PBEsol gives a (11-20) film of ordered Cd₀.₅Zn₀.₅O (≈8-Å-thick layer, indices in the ordered crystal's lattice basis) a calculated bandgap energy of 0.7 eV.
r2SCAN+D3(BJ) predicts that a sheet of rhombohedral diantimony triselenide [R3̄m] (thickness of 3 layers) has a calculated bandgap energy of 0.4 eV. In experiments on bulk Sb2Se3 (orthorhombic, Pnma), the band gap is 1.2 eV (0 K, approximate).
PBEsol predicts that hexagonal YRu₃B₂ [P6/mmm] has a calculated bandgap energy of 0.0 eV. As measured, it has a band gap of 0 eV (a metal, no gap).
HSE06@PBE gives the (100) surface plane of tetragonal Cd₂ZnSe₃ [I4̄m2] (film thickness 6.4 Å) a calculated bandgap energy of 2.3 eV. Measurements on bulk Cd2ZnSe3 (alloy, P63mc) find a band gap of 1.99 eV (295 K, photoluminescence).
PBE gives SnPbGe2Si2 [P1] a calculated bandgap energy of 0.0 eV.
BLYP predicts that Mg4SnPbP4 [I-42m] has a calculated bandgap energy of 0.0 eV.
rVV10 predicts that rhombohedral zinc germanium dinitride [R3m] has a calculated bandgap energy of 0.0 eV. In experiments on ZnGeN2 (Pna21), the band gap is 3.3 eV (approximate value).
PBEsol gives the (111) surface of L12 ScIn3 [Pm-3m] (7.7 Å film) a calculated bandgap energy of 0.0 eV.
PBEsol gives the (112̄0) surface plane of trigonal ScInAlN₃ [P3m1] (film thickness 6.2 Å) a calculated bandgap energy of 0.3 eV.
HSE06+D3(BJ) gives a sheet of rhombohedral diarsenic triselenide [R3̄m] (1-layer) a calculated bandgap energy of 1.2 eV. When bulk As2Se3 (amorphous) is measured, the optical gap is 1.8 eV (300 K, optical absorption).
PBEsol gives the (0001) surface of trigonal Te [P3221] (9.9 Å film) a calculated bandgap energy of 0.0 eV. In experiments on bulk Te (trigonal, P3121), the band gap is 0.32 eV (quoted from earlier literature).
HSE06@PBE gives monoclinic Cd₄Mg₂Zn₂Se₃Te₅ [Pm] a calculated bandgap energy of 1.4 eV.
vdW-DF-cx predicts that the (0001) surface plane of hexagonal NaMo₃Se₃ [P6₃/m] (film thickness 6.8 Å) has a calculated bandgap energy of 0.0 eV.
HSE06@PBE gives a sheet of monoclinic In₄TeSeS₂ [Cm] (thickness of 3 layers) a calculated bandgap energy of 1.4 eV.
PBE+D3(BJ) gives monoclinic nickel(II) chromate [C2/m] a calculated bandgap energy of 0.0 eV.
AM05 predicts that monoclinic ordered Sn₀.₂Si₀.₈ [C2] has a calculated bandgap energy of 0.5 eV.
PBE predicts that the (010) surface plane of orthorhombic Zr₃WRu₂Si₃ [Amm2] (film thickness 17.8 Å) has a calculated bandgap energy of 0.0 eV.
HSE06@PBE predicts that rock-salt caesium chloride [Fm3̄m] has a calculated bandgap energy of 6.3 eV. Experiment gives CsCl (CsCl type, Pm-3m) a band gap of 8.3 eV (mostly low-temperature values).
PBEsol predicts that the (101̄0) surface plane of wurtzite zinc monosulfide (film thickness 9.8 Å) has a calculated bandgap energy of 2.3 eV. In the lab, bulk ZnS (2H, P63mc) shows a band gap of 3.91 eV (2 K, gap at Gamma).
HSE06 gives the (10-10) surface of Mg2ZnO3 [P-3m1] (7.8 Å film) a calculated bandgap energy of 1.2 eV.
WC predicts that rock-salt titanium(III) nitride has a calculated bandgap energy of 0.0 eV. Measurements on TiN (Fm-3m) find a band gap of 0 eV (rock-salt (B1), a metal, no gap).
rev-vdW-DF2 gives a sheet of β-indium(II) selenide (thickness of 2 layers) a calculated bandgap energy of 1.0 eV. Experimentally, bulk InSe (P63/mmc) has a band gap of 1.28 eV.
r2SCAN predicts that the (010) surface plane of orthorhombic ordered Ge₀.₅Sn₀.₅O₂ [Cmmm] (film thickness 10.0 Å) has a calculated bandgap energy of 1.5 eV.
PBE gives the (100) surface plane of B19 TiPd [Pmma] (film thickness 11.5 Å) a calculated bandgap energy of 0.0 eV.